Simulation summary

Compound; Space group; Case; Functional; Result; measured
bismuth zinc oxyborate; Pba2, orthorhombic; -; vdW-DF-cx; "cell length a 10.813 Å; b 10.948 Å; cell length c 4.908 Å"; a = 10.823, b = 11.016, c = 4.884 Å (293 K, diffraction, on the paper's own axes)
calcium metatantalate; Pnma, orthorhombic; -; DFT (r2SCAN); crystal cohesive energy 7.18 eV per atom; -
pyrite-type silicon diarsenide; Pa-3, cubic; -; LAK; cell length a 6.113 Å; a = 6.023 Å (diffraction)
NaSb; P21/c, monoclinic; on the r2SCAN+rVV10 structure; evGW0; calculated bandgap 1.20 eV; band gap 0.82 eV